| compound | symmetry | system | experimental value | theory | result |
|---|---|---|---|---|---|
| Y<sub>6</sub>MoO<sub>12</sub> | R-3, No. 148 | - | - | DD-RSH-CAM+SOC | calculated E<sub>g</sub> (direct) 4.849 eV |
| Co2FeAl | Fm-3m | -1.5% uniaxial strain along [111] | unstrained Co2FeAl (Fm-3m): saturation moment per atom 1.175 μB (polycrystal, 10 K, M-H loop) | HSE06 hybrid DFT | magnetic moment per atom 1.25 μB per atom |